Calculated properties

At the PBEsol level, cubic MgTaIr2 (space group No. 225) shows a density of states within about 0.2 eV of the Fermi level of 0.920 states/eV per atom and a mean Fermi velocity of 3.158 10⁵ m/s.
At the PBEsol level, tetragonal ordered Ca3Sn0.5Si0.5O (space group No. 123) (33% unlike-species pairs, P4/mmm ordering) shows an energy relative to the Fm-3m order of -4.025 meV/atom.
At the PBEsol level, hexagonal TiCr2AlC2 (chromium titanium aluminum carbide) (space group No. 194) (P = 20 GPa) shows a change in volume of -8.257 %.
According to r²SCAN, tetragonal RuCo2AlC (space group No. 123) has a density of states within about 0.2 eV of the Fermi level of 0.406 states/eV per atom, a spin polarisation near the Fermi level of -5.05 % and a largest spin moment on one atom of 0.914 μB.
In the lab, C3H5N5 (P21/c) at ambient pressure shows a volume of 9.31 Å³/atom (295 K, diffraction). According to r²SCAN+D3(BJ), monoclinic C3H5N5 (space group No. 14) (P = 1 GPa) has a volume of 8.2 Å³/atom.
According to PBEsol, tetragonal AuCuBi2O2Se2 (space group No. 115) has a lowest optical phonon at the zone centre (negative if imaginary) of -62.39 cm⁻¹.
According to HSE12, orthorhombic Lu3CP (space group No. 63) (cell parameters taken from Sc3CP) has a computed band gap of 0.00 eV.
According to optPBE-vdW, rhombohedral HgP2 (space group No. 160) has a shear modulus (Hill average) of 14.06 GPa, a Young's modulus (Hill average) of 35.44 GPa, an elastic constant C11 of 100.5 GPa, an elastic constant C12 of 18.17 GPa and an elastic constant C13 of 4.42 GPa.
According to GFN1-xTB (tight binding), In3Ga4SbAs6 (space group Cm) (+2% biaxial strain in the (001) plane) has an energy relative to the unstrained cell of 6.113 meV/atom and a mean in-plane stress, positive in tension of 1.942 GPa.
At the LDA level, Mn3Al2B2 (space group Cmmm) (spins alternating (100) planes) shows a density of states within about 0.4 eV of the Fermi level of 0.715 states/eV per atom and a largest spin moment on one atom of 1.626 μB.
According to r²SCAN+rVV10, triclinic C12H10I2ZnN2O4 (space group No. 2) (remark: doubtful: it includes the strain energy of another functional's geometry) has a formation energy of -0.40 eV/atom.
According to LC-ωPBE, T-yttrium niobate (biaxial ε∥ = +2%, (001) plane) has an onset of strong absorption (10 per μm) of 11.24 eV, a reflectance at 589 nm of 7.761 %, a refractive index at 589 nm of 1.772, an extinction coefficient at 589 nm of 0.000, a refractive index at 193 nm of 1.877 and an extinction coefficient at 193 nm of 0.000.
According to r²SCAN, orthorhombic Ir6CdAl5 (space group No. 65) has a density of states within about 0.4 eV of the Fermi level of 0.144 states/eV per atom.
At the r²SCAN level, tetragonal LaKF4 (space group No. 123) (cell parameters taken from LaAgF4) (remark: doubtful) shows a hole mass (harmonic mean over directions) of 2.568 m_e.
According to MACE-MPA-0 (machine-learned potential), orthorhombic ZrNbVN3 (space group No. 44) (biaxial ε∥ = -0.8%, (001) plane) has a volume of 10.7 Å³/atom.
According to HSE06, monoclinic CuAg2NbS3Te (space group No. 9) has a density of 4.593 g/cm³, a mean distance to the nearest neighbour of 2.405 Å, a lattice constant a of 14.25 Å, a lattice constant b of 8.651 Å, a lattice constant c of 8.119 Å and a β of the conventional cell of 120.5 °.